{"formula": "Ag", "sg": "#225", "case": "at 12 GPa", "xc": "PBEsol", "DOS near EF (about ±0.2 eV) [states/eV per atom]": 0.248, "average Fermi velocity [10⁵ m/s]": 14.60, "melting point [K]": 1810, "experimental value": "Ag (Fm-3m) at ambient pressure: melting point = 1234 K"}
{"formula": "SnSiTe", "sg": "#129", "case": "+0.8% biaxial strain in the (001) plane", "xc": "r2SCAN+rVV10", "DOS near EF (about ±0.2 eV) [states/eV per atom]": 0.377, "half-trace of the in-plane stress tensor (compression negative) [GPa]": 1.080}